Calculated properties

When cobalt thiocyanate (space group #12) is calculated with r²SCAN+rVV10, the theoretical band gap is 0.3 eV. Measurements on Co(SCN)2 (C2/m) find a band gap of 3.2 eV (powder, diffuse reflectance). We ran r²SCAN on a (110)-oriented Mo₂VTi surface (space group #225) and found that its surface energy is 2.5 J/m2. We ran r²SCAN on Os₃Hf₃GeSb₂ (space group #189) and found that its bulk modulus is 202 GPa. When Cu2ZnSnTe3Se (space group Cm) is calculated with HSE06, the complexity factor of the holes in HSE06 is 1.0, the hole mass in HSE06, in the lightest direction is 0.19 mₑ, the hole mass in HSE06, in the heaviest direction is 1.05 mₑ, the least vertical distance from the holes' band to the next, near its edge, in HSE06 is 0.06 eV, the assured complexity factor of the holes in HSE06 is 1.0 and the assured density-of-states mass of the holes in HSE06 is 0.37 mₑ. When NaSrP (space group P-62m) is calculated with r²SCAN+rVV10, the volume is 25 Å³/atom. When a (10-17)-oriented PdRu₃Nd₂ surface (space group #166) is calculated with r²SCAN, the surface energy is 1.6 J/m2. We ran r²SCAN+rVV10 on lanthanum zirconate (space group #227) and found that its magnetic moment is 0.0 μB/atom. When WIn₇Se₂₀ (space group #1) is calculated with HSE06, the theoretical least direct gap is 1.13 eV. We ran band alignment in G0W0 (on r²SCAN's bands) on the (110) surface of KGaTe2 (space group I-42d) (remark: about 0.5 eV more on a face of like energy) and found that its ionisation energy by G0W0 is 5.56 eV and its electron affinity by G0W0 at the most stable face is 3.04 eV. We ran r²SCAN+D4 on Li₄OBr₂ (space group #139) and found that its magnetic moment is 0.0 μB/atom. When hexagonal elpasolite Cs2NaAlF6 (space group R-3m) is calculated with r²SCAN, the formation energy is -3.4 eV/atom. We ran r²SCAN on the (02-21) surface of Nb3Mo3AlSn (space group R3) and found that its surface energy is 2.5 J/m2. We ran HSE06 on KAgSe (space group P4/nmm) and found that its formation energy is -0.8 eV/atom. When ZnN₂H₄Te (space group #4) is calculated with the RPA on parting layers (on PBEsol's orbitals, with r²SCAN+rVV10's spacing and relaxation), the exfoliation energy by the RPA is 18.4 meV/Å². When Sn₃Pd₁₂Ta (space group #123) is calculated with r²SCAN, the formation energy is -0.5 eV/atom. We ran r²SCAN on a (302)-oriented In₂Au₂Ba surface (space group #62) and found that its work function is 3.5 eV. When a neutral silver vacancy in GaMg₂AgS₄ (space group #31) is calculated with r²SCAN+rVV10, the change of the net moment by a vacancy is 0.00 μB. We ran r²SCAN on a (010)-oriented Cd₄Ag₅Li surface (space group #2) and found that its work function is 3.7 eV. We ran r²SCAN on Li9Nb14S28 (space group P-1) and found that its elongation of the equilibrium shape is 1.04, its flatness of the equilibrium shape is 3.01, its share of the equilibrium shape on its main form of face is 50 %, its mean surface energy of the equilibrium shape is 0.69 J/m², its formation energy of a 5 nm particle is -1.332 eV per atom and its sphericity of the equilibrium shape is 0.76. When TaTiSe (space group #129) is calculated with vdW-DF-cx, the formation energy is -0.8 eV/atom. We ran r²SCAN on ε-ditungsten carbide and found that its magnetic moment is 0.0 μB/atom. When AlZn₃AsS₃ (space group #160) is calculated with r²SCAN, the bulk modulus is 76 GPa. When LaZn5 (space group P6/mmm) is calculated with RPBE (remark: −0.97 eV and −1.34 eV on other faces), the adsorption energy of OH by RPBE is -1.84 eV. When Al₂ZnGeN₄ (space group #121) is calculated with an optimally tuned hybrid (PBE-based), the tuned share of exact exchange at short range is 24.1 % and the spread of the Wannier function that it's tuned on is 1.57 Å².